First-principles data

optB86b-vdW run on ZnThSnBr8 (I-4) finished: D_calc = 5.19 g/cm³, energy relative to the most stable decomposition products = 46 meV atom⁻¹
r2SCANh run on InAlP2 (Pmn21) finished: calculated energy band gap = 2.35 eV [measured: Al0.5In0.5P (alloy, F-43m): smallest direct gap = 2.61 eV (film, 6e+17 carriers per cm³, p-type cladding layer in laser structure, photoreflectance)]
r2SCAN run on ThTi2Si2C (Pmmn) (remark: the magnetic order is undecided) finished: maximum local moment m_max = 0.62 μ_B, μ_0M = 0.00 T, magnitude of the spin polarization at the Fermi level = 0.0 %, energy of the lowest non-ferromagnetic order relative to the ferromagnetic state = -2 meV per magnetic atom
r2SCAN run on LaTiNbO6 (P312) finished: calculated energy band gap = 3.86 eV
HSE06 run on Be3ScO3F3 (R3) finished: formation energy = -3.24 eV atom⁻¹
r2SCAN run on KReCl5 (C2/c) finished: average volume per atom = 29.1 Å³/atom
HSE06 run on Ag2BCl5 (P-1) finished: calculated energy band gap = 3.01 eV
r2SCAN+D4 run on (CNCl)2(C2Cl4) (C2/m) finished: D_calc = 1.59 g/cm³
r2SCAN run on LuZr2Pt2 (P42/mnm) finished: formation energy = -0.97 eV atom⁻¹
r2SCAN run on Ni3Ti-type HfPt3 finished: shear modulus of elasticity = 113.5 GPa, Young's modulus E = 296 GPa
r2SCAN run on La3Cu4Pb4 (Immm) finished: average volume per atom = 24.0 Å³/atom
r2SCAN run on K6Fe2O5 (Cm) finished: maximum local moment m_max = 3.13 μ_B, μ_0M = 0.00 T, energy of the lowest non-ferromagnetic order relative to the ferromagnetic state = -102 meV per magnetic atom
r2SCAN run on NiOsO4 (Cmmm) finished: formation energy = -1.17 eV atom⁻¹
r2SCAN+U run on Li6Mn5O12 (C2/m) finished: net magnetization = 0.00 μB per atom
r2SCAN run on SrTiF4 (I41/amd) finished: maximum local moment m_max = 1.50 μ_B, μ_0M = 0.29 T, energy of the lowest non-ferromagnetic order relative to the ferromagnetic state = 2 meV per magnetic atom
PBE+U run on Ba4CoO5 (P4/nmm) finished: calculated E_g (direct) = 1.54 eV
r2SCAN+rVV10 run on sodium hydroxide (Ama2) finished: D_calc = 2.39 g/cm³, energy relative to the most stable decomposition products = 22 meV atom⁻¹, atomization energy per atom = 3.56 eV atom⁻¹ [measured: NaOH (Cmcm): density = 2.03 g/cm³, cohesive energy = 999.75 kJ/mol (enthalpy of atomisation at 298.15 K)]
r2SCAN run on CrMnAs (R-3m) finished: formation energy = -0.26 eV atom⁻¹
PBE run on CeMg2Ge2 (P-3m1) finished: formation energy = -0.49 eV atom⁻¹
HSE06 run on LuBiTe3 (R3m) finished: calculated E_g (direct) = 1.46 eV
r2SCAN run on Rb3Nb5O10 (Amm2) finished: average volume per atom = 14.8 Å³/atom
the RPA on the volume (on PBEsol's orbitals) run on BaS2 (C2/c) finished: volume in the random-phase approximation = 29.15 Å³/atom [measured: volume = 29.04 Å³/atom (diffraction)]
r2SCAN+rVV10 run on niobium oxide dibromide (C2) finished: D_calc = 4.89 g/cm³, energy relative to the most stable decomposition products = -40 meV atom⁻¹, atomization energy per atom = 4.92 eV atom⁻¹
r2SCAN+U run on LiNiF4 (I41md) finished: formation energy = -2.33 eV atom⁻¹
r2SCAN run on KTlS (P63/mmc) finished: D_calc = 5.36 g/cm³, energy relative to the most stable decomposition products = 140 meV atom⁻¹, atomization energy per atom = 2.71 eV atom⁻¹
r2SCAN+U run on Fe3MoO6 (P-1) finished: average volume per atom = 10.7 Å³/atom
PBE run on LuBiTeO6 (P21212) finished: D_calc = 7.69 g/cm³, atomization energy per atom = 4.91 eV atom⁻¹
PBE run on Sr3Al2P4 (C2/c) finished: D_calc = 3.24 g/cm³, energy relative to the most stable decomposition products = -44 meV atom⁻¹, atomization energy per atom = 3.87 eV atom⁻¹
HSE06 run on Ba3As6P8 (C2/m) finished: calculated energy band gap = 1.71 eV
r2SCAN+rVV10 run on zirconium dibromide (P63/mmc) finished: net magnetization = 0.00 μB per atom
PBE0 run on SrBe2N2 (I4/mcm) finished: PBE0 band gap = 3.78 eV
PBE run on L12 triiron aluminide finished: average volume per atom = 12.2 Å³/atom